Simulation summary

Crystal & Space group & System & Method & Remark & Result & measured \\
\hline
CdHg2ZnTe4 & P-42m & Ag substituting for Zn, 1 in 4 & hybrid DFT (HSE06) & - & computed widest gap near the Fermi level 0.726 eV; computed gap between filled and empty levels 0.000 eV & - \\
Ge$_2$HfO$_8$Si & Pm & - & DD-r2SCANH & - & computed widest gap near the Fermi level 4.780 eV; computed gap between filled and empty levels 4.780 eV & - \\
Al$_4$O$_{10}$TiZr & Amm2 & neutral Al vacancy (site 1 of 2), 48-atom supercell & HISS & - & computed widest gap near the Fermi level 3.587 eV; computed gap between filled and empty levels 3.587 eV; net spin moment of the cell 3 μB; largest spin moment on one atom 0.801 μB & - \\
zinc-blende ZnO & - & - & HSE12s & - & computed widest gap near the Fermi level 2.856 eV; computed gap between filled and empty levels 2.856 eV & band gap = 3.27 eV (zinc blende) \\
Ba2AgSbO6 & I4/m & - & hybrid DFT (HSE06) & - & computed widest gap near the Fermi level 2.098 eV; computed gap between filled and empty levels 2.098 eV & - \\
AgBaNaS$_4$Sn & I$\bar{4}$ & neutral Sn vacancy, 32-atom supercell & DFT (r2SCAN) & - & computed widest gap near the Fermi level 1.173 eV; computed gap between filled and empty levels 0.235 eV & - \\
CsF$_4$Fe & P4/nmm & Ba substituting for Cs (site 2 of 2), on 1 of 4 sublattice sites & revPBE0 & not the ground state; doubtful: the cell's symmetry or starting geometry may have kept it from a lower structure & computed widest gap near the Fermi level 2.811 eV; computed gap between filled and empty levels 0.000 eV & - \\
Ba$_3$MnO$_9$Ti$_2$ & P$\bar{3}$m1 & - & hybrid DFT (HSE06) & - & computed widest gap near the Fermi level 2.780 eV; computed gap between filled and empty levels 2.780 eV; largest spin moment on one atom 2.789 μB & - \\
BaBiBrCa & R$\bar{3}$m & neutral Bi vacancy, 32-atom supercell & hybrid DFT (HSE06) & doubtful & computed widest gap near the Fermi level 0.765 eV & - \\
Al$_3$As$_2$In$_2$P$_3$ & Cm & - & DD-r2SCANH & - & computed widest gap near the Fermi level 2.224 eV; computed gap between filled and empty levels 2.224 eV & - \\
La2PdZnO6 & R-3 & Ga substituting for Zn, 1 in 4 & revTPSS & - & computed widest gap near the Fermi level 1.198 eV; computed gap between filled and empty levels 0.000 eV & - \\
Hg$_2$S$_3$SeZn$_2$ & Cm & neutral interstitial S, 32-atom supercell & DFT (PBEsol) & - & computed widest gap near the Fermi level 0.368 eV; computed gap between filled and empty levels 0.368 eV & - \\
Rh2O3(II)-type ferric oxide & - & Zn substituting for Fe, on 1 of 16 sublattice sites & hybrid DFT (HSE06) & - & computed widest gap near the Fermi level 1.163 eV; computed gap between filled and empty levels 1.163 eV; net spin moment of the cell 74 μB; largest spin moment on one atom 4.190 μB & undoped Fe2O3 (α): band gap = 2.2 eV (300 K, indirect) \\
KAgHfF6 & P312 & neutral Ag interstitial, 27-atom cell & DFT (r2SCAN) & - & computed widest gap near the Fermi level 2.150 eV; computed gap between filled and empty levels 0.290 eV & - \\
Cs2Rb2OBr2 & I4/mmm & - & hybrid DFT (HSE06) & - & computed widest gap near the Fermi level 2.127 eV; computed gap between filled and empty levels 2.127 eV & - \\
delafossite copper indium oxide & - & Be substituting for In, on 1 of 7 sublattice sites & AM05 & - & computed widest gap near the Fermi level 0.805 eV; computed gap between filled and empty levels 0.000 eV & - \\
Bi2Sb4S4Te5 & - & Ge substituting for Bi (next to 2 S and 4 Te) in a sheet, 1 in 4 & hybrid DFT (HSE06) & - & computed widest gap near the Fermi level 0.778 eV; computed gap between filled and empty levels 0.231 eV; largest spin moment on one atom 0.150 μB & - \\
GaPt$_2$SbTi$_2$ & I$\bar{4}$2d & Nb substituting for Ti, on 1 of 8 sublattice sites & hybrid DFT (HSE06) & - & computed widest gap near the Fermi level 1.324 eV; computed gap between filled and empty levels 0.000 eV & - \\
Mg2ZnO3 & P-3m1 & neutral Zn vacancy, 24-atom cell & r2SCAN0 & - & computed widest gap near the Fermi level 4.957 eV; computed gap between filled and empty levels 0.000 eV; net spin moment of the cell 2 μB; largest spin moment on one atom 0.260 μB & - \\
MgZnSeTe & R3m & neutral Zn vacancy, 28-atom cell & DFT (PBEsol) & - & computed widest gap near the Fermi level 0.981 eV; computed gap between filled and empty levels 0.000 eV & - \\
FrRbSb$_3$ & Fmmm & Sn substituting for Sb (site 1 of 2), on 1 of 18 sublattice sites & HISS & - & computed widest gap near the Fermi level 0.330 eV; computed gap between filled and empty levels 0.194 eV; net spin moment of the cell 1 μB; largest spin moment on one atom 0.174 μB & - \\
SSe$_3$Zn$_4$ & P3m1 & neutral Zn on the S site, 32-atom supercell & DFT (PBEsol) & - & computed widest gap near the Fermi level 0.678 eV; computed gap between filled and empty levels 0.000 eV & - \\
Al$_3$AsP$_2$ & P2$_1$ & - & r2SCAN+D3(BJ)-ATM & - & computed widest gap near the Fermi level 2.158 eV; computed gap between filled and empty levels 2.158 eV & - \\
Mg2SiO4 & I41/amd & Nb substituting for Mg, 1 in 8 & PBE0 & - & computed widest gap near the Fermi level 3.336 eV; computed gap between filled and empty levels 2.311 eV; net spin moment of the cell 2.999 μB; largest spin moment on one atom 2.083 μB & undoped Mg2SiO4 (Pnma): optical gap = 8.4 eV (optical absorption and reflectivity) \\